Computed values

FeTi2O5 in Cc by r2SCAN+U → energy of formation -2.84 eV per atom
L12 FeNi3 by r2SCAN → net moment 1.33 μB per atom [measured: saturation moment per atom 1.183 μB (magnetic induction)]
Fe4AsSe7 in R3 by r2SCAN → calculated band gap 0.35 eV
Ca2ZrAu3Sn3 in Imm2 by r2SCAN → density 8.39 g/cm³, energy above competing phases -1 meV/atom, cohesive energy 4.04 eV/atom, states at Fermi level 0.38 per eV per atom
Li2FeS2 in P2/m by PBE → net moment 0.00 μB per atom
Mn3CoGe4 in R3 by r2SCAN → density 7.90 g/cm³, energy above competing phases 131 meV/atom, cohesive energy 3.78 eV/atom, states at Fermi level 0.43 per eV per atom
WTe in P6_3/m by r2SCAN+rVV10 → volume 27.3 Å³ per atom
Ca2Pt3Si5 in Ibam by r2SCAN → volume 17.2 Å³ per atom
Mg2NiMn3O8 in C2/m by r2SCAN → largest atomic moment 3.28 μB, magnetisation 0.72 T, lead of parallel spins over the best other order -14.4 meV per magnetic atom
Rb3Sb2 in P4/mbm by r2SCAN+rVV10 → energy of formation -0.47 eV per atom
In2ZrF6 in P-3m1 by r2SCAN → net moment 0.00 μB per atom
Ba4P2Te in I-42d by r2SCAN+rVV10 → volume 35.3 Å³ per atom
MgAgSb in Cmcm, compare: mixture by RPBE → band gap in RPBE 0.00 eV [measured: MgAgSb (I-4c2): band gap 0.16 eV (estimate from experiment)]
Al2Se2S in Imm2 by r2SCAN+rVV10 → energy of formation -1.06 eV per atom
Ta9Os5Rh2Ir4 in I-4 by PBE → volume 16.0 Å³ per atom
ZrOsB in Pnma, NM calculation by r2SCAN → volume 13.7 Å³ per atom